Formula & Symmetry & Case & experiment & Theory & Remark & Enthalpy of formation [eV per atom] \\
\hline
LiTiIrSn & F$\bar{4}$3m & - & - & r²SCAN & - & -0.8 \\
LaScAg$_2$Cd$_2$As$_4$ & P3m1 & - & - & r²SCAN & - & -0.7 \\
Ti$_5$Co$_6$Cu & Immm & - & - & BEEF-vdW & doubtful: it includes the strain energy of another functional's geometry & -0.3 \\
YHf$_4$Ni$_5$ & P4/mmm & - & - & r²SCAN & - & -0.4 \\
Sc2Ru4GaIn & P4/mmm & - & - & PBEsol & - & -0.3 \\
Nb$_2$Ni & Cmmm & Amm2 ordering & - & SevenNet-l3i5 (machine-learned potential) & doubtful: it relaxed to a cell whose proportions differ from the given one's by over 8% & 0.0 \\
orthorhombic BaTiO$_3$ & - & - & BaTiO3 (P4mm): formation enthalpy -1660 kJ/mol, or -3.441 eV/atom (298 K, Barin's thermochemical tables) & HSE06 & doubtful: it includes the strain energy of another functional's geometry & -3.3 \\
Sr$_2$In$_2$O$_2$S$_3$ & C2/m & - & - & r²SCAN & - & -1.8 \\
ordered Cs$_{0.5}$Rb$_{1.5}$S & P$\bar{4}$m2 & - & - & HSE06 & - & -1.1 \\
Co$_2$NiPd & P4/nmm & - & - & r²SCAN & - & 0.0 \\
TiPdSi & P6$_3$mc & - & - & optB88-vdW & - & -0.7 \\
Pb5HgSSe5 & R3 & - & - & AM05 & doubtful: it includes the strain energy of another functional's geometry & -0.4 \\
FeCr$_2$Te$_4$ & C2/m & - & - & PET-OMat-S (machine-learned potential) & - & -0.1 \\
InAl6Sb7 & R3 & - & - & SevenNet-0+D3(BJ) (machine-learned potential) & - & -0.1 \\
chalcopyrite AgInSe$_2$ & I$\bar{4}$2d & - & formation enthalpy -241.8 kJ/mol & PET-MAD-S 1.6+D3(BJ) (machine-learned potential) & - & -0.5 \\
Sc3Pt4Zn2 & C2/m & - & - & r²SCAN & - & -1.1 \\
ZnAs$_2$F$_{12}$ & P$\bar{1}$ & - & - & r2SCAN+D3(BJ) & - & -2.3 \\
Nb$_{10}$V & C2/m & - & - & HSE06 & - & 0.0 \\
MnCoC2 & Pm & - & - & r²SCAN & - & 0.5 \\
Sn$_2$TeS$_6$ & P$\bar{3}$1m & - & - & rev-vdW-DF2 & - & -0.4 \\
cubic perovskite SmNiO$_3$ & - & optimized from Pm-3m input geometry & - & PBEsol & - & -2.0 \\
Co$_2$PdFe$_2$ & C2/m & - & - & r²SCAN & doubtful: it includes the strain energy of another functional's geometry & -0.1 \\
ordered Hf$_{2.5}$Zr$_{0.5}$O & C2 & - & - & r²SCAN & - & -1.5 \\
CaPdGa$_4$ & Cmcm & - & - & r²SCAN & - & -0.5 \\
LaLiIn$_5$ & P4/mmm & - & - & rev-vdW-DF2 & doubtful: it includes the strain energy of another functional's geometry & -0.3 \\
TaNbRu$_3$Co$_3$ & P$\bar{4}$m2 & - & - & rVV10 & doubtful: it includes the strain energy of another functional's geometry & -0.2 \\
Sn$_2$Se$_3$ & R$\bar{3}$m & - & - & SevenNet-l3i5 (machine-learned potential) & doubtful: it includes the strain energy of another functional's geometry & -0.3 \\
AgCu$_3$Au$_3$ & I4mm & - & - & AM05 & doubtful: it includes the strain energy of another functional's geometry & 0.0 \\
Co$_4$Ga$_3$Ge & P4/mmm & - & - & OFR2 & doubtful: it includes the strain energy of another functional's geometry & -0.2 \\
Mn2Co4GeSb & P4/mmm & - & - & r²SCAN & - & -0.2 \\
Sr$_2$NiAu & P6$_3$/mmc & - & - & HSE06 & - & -0.3 \\
Au2InBi & P4/mmm & - & - & PET-MAD-S 1.6 (machine-learned potential) & - & -0.1 \\